Computed values

tetragonal TlCrF3 in No. 140 was studied in r²SCANh, where its computed minimum direct energy gap equals 2.16 eV and its density equals 6.78 g cm⁻³. trigonal YbMn2Sb2 in No. 164 was studied in r²SCAN+rVV10, where its cell volume per atom equals 25.1 Å3/atom. In the lab, it shows a volume of 26.35 Å³/atom (diffraction). Within r²SCAN0, calcite-type aluminum orthoborate is found to have a cell volume per atom of 7.8 Å3/atom. When AlBO3 (R-3c) is measured, the volume is 7.91 Å³/atom (diffraction). Within DFT (r2SCAN), monoclinic Li10Hg2S7 in No. 8 is found to have a formation enthalpy of -1.23 eV per atom. Ca3Ni2Be2P4 in P-3m1 was studied in DFT (r2SCAN), where its computed band gap Eg equals 0.00 eV. Within DFT (r2SCAN), tetragonal indium antimonide (InSb) in No. 123 is found to have a density of 6.74 g cm⁻³, an atomisation energy per atom of 2.54 eV per atom and a density of states at the Fermi level of 0.42 per eV per atom. Measurements on InSb (F-43m) find a cohesive energy of 128 kcal/mol (four-coordinate structure). Measurements on InSb (cubic, F-43m) find a density of 5.78 g/cm³. orthorhombic Cs3Ag2Au in No. 71 was studied in DFT (PBE), where its cell volume per atom equals 55.6 Å3/atom. Within an optimally tuned hybrid (PBE-based), chalcopyrite copper aluminum diselenide is found to have a SR exact-exchange weight from optimal tuning of 27.4 % and a spread of the WF selected for tuning of 3.28 Å². Within DFT (r2SCAN), BaBeZnAs2 in P4/nmm is found to have a density of 5.60 g cm⁻³, a formation energy with respect to competing phases of 30 meV per atom and an atomisation energy per atom of 3.39 eV per atom. double perovskite CoMn2ReO6 was studied in r²SCAN+U, where its computed minimum direct energy gap equals 0.32 eV. orthorhombic Li2AgBi in No. 63 was studied in DFT (r2SCAN), where its computed band gap Eg equals 0.39 eV. Within DFT (r2SCAN), K4Nb2W3O16 in Fmm2 is found to have a cell volume per atom of 12.9 Å3/atom. Within r²SCAN+rVV10, orthorhombic Na3TaSe2S2 in No. 42 is found to have a first-step gravimetric O2 capacity of 5.1 %. Sc3IrC4 in Immm was studied in DFT (r2SCAN), where its magnetization M equals 0.00 μB per atom. tetragonal SrBeAsF in No. 129 was studied in DFT (r2SCAN), where its magnetization M equals 0.00 μB per atom. triclinic Ag3F8 in No. 2 was studied in hybrid DFT (HSE06), where its magnetization M equals 0.09 μB per atom. rhombohedral Rb3BiBr6 in No. 146 was studied in r²SCAN+rVV10, where its magnetization M equals 0.00 μB per atom. Within DFT (r2SCAN), hexagonal TiCu4Be in No. 186 is found to have a magnetization M of 0.00 μB per atom. Within r²SCAN+rVV10, tetragonal Ca2MgSnN in No. 123 is found to have a density of 3.78 g cm⁻³, an atomisation energy per atom of 3.76 eV per atom and a density of states at the Fermi level of 0.35 per eV per atom. Within DFT (PBE), NbCoB2 in Pnma is found to have a cell volume per atom of 9.6 Å3/atom. Experimentally, NbCoB2 (Pnma) has a volume of 9.72 Å³/atom (diffraction). Within DFT (PBE), KPF6 in Fm-3m is found to have a magnetization M of 0.00 μB per atom. hexagonal ScNi2Sn in No. 194 was studied in DFT (PBE), where its magnetization M equals 0.00 μB per atom. monoclinic TlYBr4 in No. 13 was studied in hybrid DFT (HSE06), where its computed minimum direct energy gap equals 4.59 eV. Within r²SCAN+rVV10, orthorhombic BaHfSe2S in No. 62 is found to have a density of 6.38 g cm⁻³, a formation energy with respect to competing phases of -2 meV per atom and an atomisation energy per atom of 5.50 eV per atom.